DFT results

We ran Stillinger-Weber (force field) on ordered HgSe₀.₇₅Te₀.₂₅ (P3m1) (remark: without LO-TO splitting) and found that its top zone-centre optical mode is 212 cm^-1.
When Zn₃Hf (Pm3̄m) is calculated with r²SCAN+rVV10, the atomic volume is 15.8 Å^3/atom.
When rhombohedral BiFeO3 (R3c) is calculated with rSCAN (remark: not the ground state), the atomic volume is 12.6 Å^3/atom. In the lab, it shows a volume of 12.47 Å³/atom (295 K, diffraction).
When Co₇Mo₃Nb₂Ti (R3m) is calculated with PBEsol, the magnetic moment is 0.05 μ_B/atom.
When B2 lithium auride is calculated with PBEsol (remark: doubtful), the mean carrier speed at the Fermi energy is 11.06 10⁵ m/s.
When HfSSe (P3m1) (+1.5% biaxial strain in the (0001) plane) is calculated with r²SCAN+D3(BJ), the CBM effective mass is 0.60 m₀.
We ran PBEsol on Zn₂FeNb (P4/mmm) and found that its density is 8.337 g/cc, its mean nearest-neighbor separation is 2.610 angstrom, its a is 2.725 angstrom, its unit-cell edge length c is 7.498 angstrom and its average nearest-neighbor distance at the 14-coordinate Nb site is 2.920 angstrom.
We ran PBEsol on rock-salt niobium carbide (Fm3̄m) and found that its formation energy is -0.64 eV atom⁻¹. In the lab, it shows a formation enthalpy of -33.2 kcal/mol (298 K).
When bismuth antimonate (BiSbO₄) (P4̄m2) is calculated with PBEsol, the a is 3.661 angstrom, the unit-cell edge length c is 5.706 angstrom, the density is 8.572 g/cc, the mean nearest-neighbor separation is 2.185 angstrom, the minimum distance from Sb to its nearest neighbors is 2.084 angstrom and the maximum first-shell Sb–neighbour separation r_max is 2.084 angstrom.
When Zn₃Cd₃SSe₅ (P3m1) is calculated with PET-OMAD-S (machine-learned potential), the bulk modulus is 56 GPa.
When Zr₃HfCN₃ (P3m1) (+0.75% shear strain between [1-100] and [0001]) is calculated with SCAN, the DOS near E_F (about ±0.2 eV) is 0.254 states/eV per atom.
We ran PBEsol on Cs2CoSiO4 (Cmc21) (no spin) (remark: doubtful) and found that its a is 5.614 angstrom, its lattice constant b is 12.48 angstrom and its unit-cell edge length c is 8.071 angstrom. Experiment gives Cs2CoSiO4 (Cmc21) a = 5.825, b = 12.433, c = 8.157 Å (diffraction, on the paper's own axes).
When cubic perovskite strontium stannate is calculated with HSEsol, the theoretical E_gap is 2.93 eV. In the lab, SrSnO3 (Pnma) shows an optical gap of 3.88 eV (298 K, direct allowed, undoped sample, UV-visible absorption).
When PtBe₁₂ (I4/mmm) (+2.25% uniaxial strain along [001]) is calculated with CHGNet 0.3.0 (machine-learned potential), the elastic strain energy is 1.593 meV atom⁻¹ and the uniaxial stress σ (positive in tension) is 2.664 GPa.
When SnCdSTe (Amm2) is calculated with LDA, the theoretical E_gap is 0.00 eV.
When Si2N2O (Cmc21) is calculated with PET-OMat-S (machine-learned potential), the atomic volume is 12.2 Å^3/atom. When it is measured, the volume is 11.82 Å³/atom (diffraction).